formula & symmetry & system & method & remark & result & expt. \\
\hline
ordered W0.5Mo0.5Se0.25Te1.75 & Pm, #6 & - & DFT (PBE) & doubtful & mean electron effective mass 0.47 m_e & - \\
Fe3Rh3SiGe2 & P-6 & - & DFT (PBEsol) & - & density 8.834 g/cm³; mean distance to the nearest neighbour 2.415 Å; lattice constant a 6.347 Å; lattice constant c 3.500 Å; mean distance from Ge to its 9 nearest neighbours 2.529 Å; mean distance from Si to its 9 nearest neighbours 2.468 Å & - \\
SrAs2O6 (11-20) & P-31m, #162 & 9.8-Å-thick slab & DFT (PBEsol) & - & mean distance to the nearest neighbour 1.877 Å; distance between the film's outermost nuclei 9.422 Å; shortest distance between two atoms 1.678 Å & - \\
Na2PdC2 & P-3m1, #164 & - & r2SCAN meta-GGA & - & theoretical band gap 0.99 eV & smallest direct gap = 2.09 eV (powder, diffuse reflectance) \\
ε-InSe & P-6m2 & sheet, 3 layers & DFT-LDA & - & ionization energy 5.69 eV & - \\
ordered Ba0.5Sr0.5TiO3 & P4mm, #99 & neutral vacant O site (site 3 of 4), cell size N_atoms = 30 & DFT (PBE) & doubtful: the moment doesn't fit the electron count, so bands are partly filled on this k-mesh & net spin moment of the cell 1.412 μB; largest spin moment on one atom 0.152 μB & - \\
Cr2Mo2FeCoB4 & P2/m & - & DFT (PBE) & - & formation energy -0.39 eV/atom & - \\
Li6CdTl5 & P3m1, #156 & Al incorporated on the Li sublattice (site 6 of 6), Al doping level: 4.17% & DFT (PBEsol) & - & density of states within about 0.4 eV of the Fermi level 0.337 states/eV per atom & - \\
In3N2As (100) & Imm2, #44 & 7.5-Å-thick slab & DFT (PBEsol) & - & electron affinity 4.43 eV & - \\
Zr4Co7Si6 & Im-3m & neutral Si-on-Co antisite (6-fold site), 34-atom cell & r2SCAN meta-GGA & - & mean outward shift of the defect site's first shell of neighbours 0.081 Å; largest shift of a host atom 0.081 Å & - \\
MgCO3 (magnesium carbonate) & Pnma, #62 & (110) slab, 9.4-Å-thick slab & DFT-LDA & - & electron affinity 3.05 eV & - \\
rhombohedral chromic chloride & - & atomically thin sheet, 2 ML & HSE06 hybrid DFT & - & net magnetic moment 0.75 μB/atom & - \\
ordered Ge0.5Si0.5O2 (100) & Cmmm, #65 & 12.3-Å-thick slab & PBE+D3(BJ) & - & electron affinity 5.45 eV & - \\
GeTe (germanium(II) telluride) & - & (10-10)-oriented slab, slab thickness of about 7 Å & DFT (PBEsol) & - & ionization energy 4.28 eV & - \\
WSi2 (tungsten silicide) & - & (110)-oriented slab, about 9 Å thick, with tantalum in place of the outermost tungsten & DFT (PBE) & - & work function 3.84 eV & - \\
W4Mo & C2/m & (110) surface, 12.7 Å film & EAM (force field) & - & surface energy 2.87 J/m2 & - \\
spinel cadmium indium oxide & - & neutral vacant O site, 28-atom supercell, referenced to the pure elements & PW91 & doubtful: it includes the strain energy of another functional's geometry & formation energy 3.59 eV & - \\
SiO2 (silicon(IV) oxide) & Ima2, #46 & - & HSE06@PBE & - & theoretical widest gap near the Fermi level 7.445 eV; theoretical gap between filled and empty levels 7.445 eV & SiO2 (phase not stated): band gap = 9.0 eV (indirect) \\
HfSn2GeO8 & Cmm2, #35 & - & HSE06@PBE & - & theoretical widest gap near the Fermi level 3.245 eV; theoretical gap between filled and empty levels 3.245 eV & - \\
ScVAl2 & Pmmm & - & DFT (PBEsol) & - & lattice constant a 2.821 Å; lattice constant b 3.913 Å; lattice constant c 5.851 Å; density 3.853 g/cm³; mean distance to the nearest neighbour 2.691 Å; shortest distance between two atoms 2.602 Å & - \\
xenotime-type scandium orthoarsenate & - & - & DFT (PBE) & - & density 4.273 g/cm³; mean distance to the nearest neighbour 1.785 Å; lattice constant a 6.809 Å; lattice constant c 6.164 Å; mean distance from As to its 4 nearest neighbours 1.707 Å & a = 6.71, c = 6.113 Å (zircon) \\
ordered MoS0.75SeTe0.25 & P3m1, #156 & neutral vacant Mo site (site 2 of 4), 48-atom supercell, referenced to the pure elements & MACE-MPA-0+D3(BJ) (machine-learned potential) & - & formation energy 4.42 eV & - \\
Sb2STe2 & R3m, #160 & atomically thin sheet, layer number N = 1 & PBE+D3(BJ) & doubtful & ionization energy 4.81 eV & - \\
WCu (110) & P4/mmm, #123 & 7.5-Å-thick slab & DFT (PBEsol) & - & work function 4.49 eV & - \\